{"formula": "Pd3Pb2As", "sg": "Cmc21", "xc": "DFT-r2SCAN", "incompressibility [GPa]": 98}
{"formula": "HfNbFe4Sn2", "sg": "P4/mmm", "xc": "DFT-r2SCAN", "incompressibility [GPa]": 139}
{"formula": "MgSe (magnesium selenide)", "sg": "P-43m", "xc": "DFT-r2SCAN", "incompressibility [GPa]": 24, "lab value": "MgSe (Fm-3m): bulk modulus = 62.8 GPa (powder, energy-dispersive X-ray diffraction under pressure)"}
{"formula": "MoCrGe4", "sg": "F222", "xc": "DFT-PBEsol", "incompressibility [GPa]": 160}
{"formula": "Ca2RuH6", "sg": "Fm-3m", "xc": "DFT-r2SCAN", "incompressibility [GPa]": 61}
{"formula": "Ca2TaWO6", "sg": "P21/c", "xc": "DFT-r2SCAN", "incompressibility [GPa]": 184}
{"formula": "ZrTi2Nb2N5", "sg": "P-6m2", "xc": "DFT-r2SCAN", "incompressibility [GPa]": 297}
{"formula": "CaCu3Re4O12", "sg": "Im-3", "xc": "r2SCAN+U", "incompressibility [GPa]": 237}
{"formula": "Fe2W2O9", "sg": "P21/m", "xc": "DFT-r2SCAN", "incompressibility [GPa]": 107}
{"formula": "Ag3NiPd6Se8", "sg": "P1", "xc": "DFT-r2SCAN", "incompressibility [GPa]": 71}
{"formula": "Mo2CrNi3Si3", "sg": "Pnma", "xc": "DFT-r2SCAN", "incompressibility [GPa]": 214}
{"formula": "YPtGe", "sg": "Pmmn", "xc": "DFT-r2SCAN", "incompressibility [GPa]": 129}
{"formula": "Ce2MnN3", "sg": "Immm", "xc": "DFT-r2SCAN", "incompressibility [GPa]": 159}
{"formula": "Fe(SCN)2 (iron(II) thiocyanate)", "sg": "C2/m", "xc": "r2SCAN+rVV10", "incompressibility [GPa]": 26}
{"formula": "CuMn2O3", "sg": "Cm", "xc": "r2SCAN+U", "incompressibility [GPa]": 114}
{"formula": "Co2BeZn", "sg": "P-6m2", "xc": "DFT-r2SCAN", "incompressibility [GPa]": 160}